Computed values

[DFT (PBEsol)] VCr₃B₈ [P6/mmm, no. 191]: volume = 7 Å³/atom
[HSEsol] LaEuPo₂ [P4/mmm, no. 123]: volume = 36 Å³/atom
[MACE-MPA-0 (machine-learned potential)] SrPbMgO2ICl [Cm]: volume = 25 Å³/atom
[BEEF-vdW] In₂Se [P3̄m1, no. 164]: volume = 32 Å³/atom
[DFT (LDA)] Sn₄Te₄SSe₃ [Cm, no. 8]: volume = 26 Å³/atom
[DFT (LDA)] GaAl₆Sb₄As₃ [R3m, no. 160]: volume = 26 Å³/atom
[hybrid DFT (HSE06)] Ca₃Ag₂Al [P4/mmm, no. 123]: volume = 26 Å³/atom
[hybrid DFT (HSE06)] KNaO₆At₂ [R3, no. 146]: volume = 16 Å³/atom
[hybrid DFT (HSE06)] LaYRu₂Ge₂Si₄ [Amm2, no. 38]: volume = 18 Å³/atom
[B1WC] rocksalt AlN: volume = 8 Å³/atom; vs experiment: AlN (P63mc): volume = 10.43 Å³/atom (diffraction)
[DFT (r2SCAN)] K2NiF4-type Ca₂SiO₄, uniaxially strained by +1.6% along [110]: volume = 11 Å³/atom; vs experiment: unstrained Ca2SiO4 (P21/c): volume = 12.32 Å³/atom (diffraction)
[hybrid DFT (HSE06)] In₃GaP₃As [Cm, no. 8]: volume = 25 Å³/atom
[MACE-MPA-0 (machine-learned potential)] ZnGaAlS2O2 [C2], +1% biaxial strain in the (001) plane: volume = 17 Å³/atom
[optPBE-vdW] Cd₃ZnSe₄ [I4̄2m, no. 121]: volume = 28 Å³/atom
[PBEsol+D3] wurtzite ZnSe [P6₃mc, no. 186]: volume = 22 Å³/atom; vs experiment: volume = 22.39 Å³/atom (diffraction)
[DFT (r2SCAN)] CaMgS₂O₈ [R3̄, no. 148]: volume = 11 Å³/atom
[rVV10] ScBr₂Cl [P1, no. 1]: volume = 29 Å³/atom
[DFT (r2SCAN)] ScAu5 [P-62m]: volume = 18 Å³/atom
[vdW-DF2] TiNbRu₃Ga [Amm2, no. 38], uniaxially strained by -3% along [001]: volume = 16 Å³/atom
[CHGNet 0.3.0 (machine-learned potential)] Ti₃Sn [I4/mmm, no. 139]: volume = 18 Å³/atom
[MS0] Y₂ZnIn [P4/mmm, no. 123]: volume = 24 Å³/atom
[vdW-DF3-opt1] V₄Cr [R3̄m, no. 166]: volume = 13 Å³/atom
[hybrid DFT (HSE06)] Be2ScWS3O3 [P1]: volume = 13 Å³/atom
[DFT (PBEsol)] Ti₂AuAg₃ [P4mm, no. 99]: volume = 16 Å³/atom